First-principles data

r2SCAN+D3(BJ)-ATM run on ZnNa₂KH₅ [Immm, orthorhombic], -1% biaxial strain parallel to (001) finished: theoretical smallest direct gap = 2.319 eV
BEEF-vdW run on AlP [P42/mnm], +1.5% biaxial strain in the (100) plane, other dimensions held finished: theoretical smallest direct gap = 1.955 eV [lab value: unstrained AlP (F-43m): smallest direct gap = 3.6 eV (298 K, at zone centre)]
HSE run on Hg2ZnSeTe2 [Imm2], -1.2% uniaxial strain along [100] finished: theoretical smallest direct gap = 0.308 eV, elastic strain energy = 0.729 meV atom⁻¹, σ (uniaxial, tension positive) = -0.621 GPa
r²SCAN run on Ca₂SrBaP₂O [I4mm, tetragonal] finished: theoretical smallest direct gap = 1.138 eV
r2SCAN0 run on CdCa₂TeO₆ [Fm3̄m, cubic] finished: theoretical smallest direct gap = 4.707 eV [lab value: CdCa2TeO6 (P21/c): band gap = 3.9 eV (powder, diffuse reflectance)]
ωB97X run on KSnP [P3m1] finished: theoretical smallest direct gap = 5.715 eV
HSE run on SiO₂ [Pnma, orthorhombic] finished: theoretical smallest direct gap = 8.214 eV [lab value: SiO2 (P42/mnm): optical gap = 8.75 eV (single crystal, 290 K, optical absorption threshold)]
GLLB-SC run on AlBN2 [Pmc21], -2.4% biaxial strain in the (100) plane finished: theoretical smallest direct gap = 7.091 eV
LC-ωPBE+SOC run on K3Au3P2 [R-3m] finished: theoretical smallest direct gap = 5.329 eV
HSE run on AlN [P4₂/mnm, tetragonal], -2% biaxial strain parallel to (110) finished: theoretical smallest direct gap = 5.468 eV [lab value: AlN (F-43m): smallest direct gap = 5.93 eV (film, spectroscopic ellipsometry)]
LDA run on GaInB₂N₄ [Amm2, orthorhombic] finished: theoretical smallest direct gap = 1.933 eV
HISS run on Ga₅As₃Sb₂ [R3m, rhombohedral] finished: theoretical smallest direct gap = 0.492 eV [lab value: GaAs0.6Sb0.4 (alloy, F-43m): band gap = 0.95 eV (298 K, E0 transition; flash-evaporated films and bulk samples, optical measurement)]
r²SCAN run on LuLiTe₂ [R3̄m, rhombohedral] finished: theoretical smallest direct gap = 2.687 eV
HSE06@PBE run on BeLiP [P4/nmm, tetragonal], +0.75% [001] uniaxial strain finished: theoretical smallest direct gap = 2.316 eV
HSE06+D3(BJ) run on PtTiS₂Se₂ [P3̄m1, trigonal], cell parameters taken from HfPtS₂Se₂ finished: theoretical smallest direct gap = 0.230 eV
HSE run on half-Heusler SnRhNb finished: theoretical smallest direct gap = 1.569 eV
r2SCAN+D3(BJ) run on In₂MgSe₄ [I4̄, tetragonal] finished: theoretical smallest direct gap = 1.882 eV
LDA run on InRb₃I₄ [Cmmm, orthorhombic] finished: theoretical smallest direct gap = 2.860 eV
evGW@r2SCAN run on HfTlS₂Cl [P2₁/m, monoclinic], -1.5% [010] uniaxial strain finished: theoretical smallest direct gap = 2.977 eV
HSE run on Hg₅CdS₂Se₄ [P1, triclinic], +1% biaxial strain parallel to (001) finished: theoretical smallest direct gap = 0.211 eV
evGW0@r2SCAN run on BiN2F5 [Immm] finished: theoretical smallest direct gap = 7.040 eV
r2SCANh run on Sr₂AsCl [R3̄m, rhombohedral], +1% biaxial strain parallel to (0001) finished: theoretical smallest direct gap = 2.225 eV
LDA run on Ga₂InP₃ [Cmc2₁, orthorhombic] finished: theoretical smallest direct gap = 1.024 eV
HSE run on Fr6Se2IBr [P-6m2], +1% biaxial strain in the (0001) plane finished: theoretical smallest direct gap = 2.050 eV